Calculated properties

crystal  symmetry  case  functional  remark  result  measured
K2CuIrH6  P-3m1  (11-20) surface, 5.6 Å film  r2SCAN  -  surface energy per unit area 0.34 J m-2  -
RuCuZn$_2$  #166  -  r2SCAN  -  average volume per atom 13.1 Å^3/atom  -
CuGe$_2$As$_3$  #9  -  r2SCAN+D3(BJ)-ATM+SOC  -  calculated E$_{gap}$ 0.00 eV  -
Sc$_2$Se$_3$(010)  #11  13.3 Å film  LDA  doubtful: it includes the strain energy of another functional's geometry  surface energy per unit area 0.84 J m-2  -
Hf$_2$CrIn  #123  point defect Cd$_{\mathrm{In}}$, 1 in 8  r2SCAN  -  DOS within ~0.4 eV of E$_F$ 0.671 states/eV per atom  -
HfZrAs$_2$S$_2$(100)  #44  5.3 Å film  r2SCAN+SOC  -  electron work function 3.53 eV  -
Pd$_2$Si  #157  point defect In$_{\mathrm{Si}}$ (site 2 of 2), 1 in 9  LDA  doubtful: it includes the strain energy of another functional's geometry  ΔE$_{sub}$ 0.80 eV  -
ScIn2N3  P-3m1  Hf substituting for Sc, 1 in 4  mBEEF  -  calculated widest DOS gap near the Fermi level E$_F$ 1.368 eV; calculated energy gap between occupied and unoccupied states 0.000 eV  -
Y$_2$H$_2$BrI$_3$  #156  point defect Li$_{\mathrm{i}}$ (q = 0), 32-atom cell  HSE06+D3(BJ)  -  calculated widest DOS gap near the Fermi level E$_F$ 3.721 eV; calculated energy gap between occupied and unoccupied states 0.000 eV  -
CdSnGePAs  #1  point defect S$_{\mathrm{As}}$, 1 in 7  r2SCAN+SOC  doubtful: it includes the strain energy of another functional's geometry  ΔE$_{sub}$ -0.31 eV  -
PbSnSSe  Cm  -  HSE06  -  average volume per atom 27.4 Å^3/atom  -
YSc2InN4  P2/m  -  GW (G0W0 from PBEsol)  -  calculated E$_{gap}$ 1.57 eV  -
SrLa5Au6  Cmmm  (100) surface, 7.9 Å film  PBEsol  -  electron work function 2.88 eV  -
TiCo$_2$Al$_5$  #139  point defect Co$_{\mathrm{Al}}$ (q = 0) (12-fold site), 32-atom cell  vdW-DF2  -  DOS within ~0.4 eV of E$_F$ 0.607 states/eV per atom; spin polarization near E$_F$ -4.69 %; net spin magnetisation per cell 0.964 μB; maximum atom-resolved spin moment 0.997 μB  -
Cu3Au-type PtCu$_3$  -  point defect Re$_{\mathrm{Pt}}$, 1 in 8  r2SCAN  -  DOS within ~0.4 eV of E$_F$ 0.517 states/eV per atom  -
C15 HfCo$_2$  #227  point defect Pt$_{\mathrm{Co}}$, 1 in 16  r2SCAN  -  DOS within ~0.4 eV of E$_F$ 0.787 states/eV per atom  -
Cs2NH5  Cm  (010) surface, 4.4 Å film  PBEsol  -  VBM depth below vacuum 3.17 eV  -
chalcopyrite CdGeP$_2$  #122  -  r2SCAN+rVV10  -  calculated widest DOS gap near the Fermi level E$_F$ 1.306 eV; calculated energy gap between occupied and unoccupied states 1.306 eV  band gap = 1.72 eV (chalcopyrite)
TiNi$_3$Al$_4$(100)  #139  9.7 Å film  MEAM (force field)  -  surface energy per unit area 1.57 J m-2  -
Cd2Hg2SSe3  P3m1  -  HSE06  -  calculated E$_{gap}$ 0.60 eV  -
Sr2YTaO6  P21/c  (010) surface, 8.8 Å film  PBEsol  -  calculated E$_{gap}$ 3.48 eV  bulk Sr2YTaO6 (P21/c): band gap = 4.7 eV (powder, diffuse reflectance)
MoIrAl  Imma  (100) surface, 13.7 Å film  HSE06  -  electron work function 5.09 eV  -
NaAlSe$_2$(100)  #140  11.3 Å film  HISS  -  EA 3.32 eV  -
Mg2Pt9Sb  P4/mmm  neutral Mg vacancy, 24-atom cell  SOGGA  -  DOS within ~0.4 eV of E$_F$ 0.673 states/eV per atom  -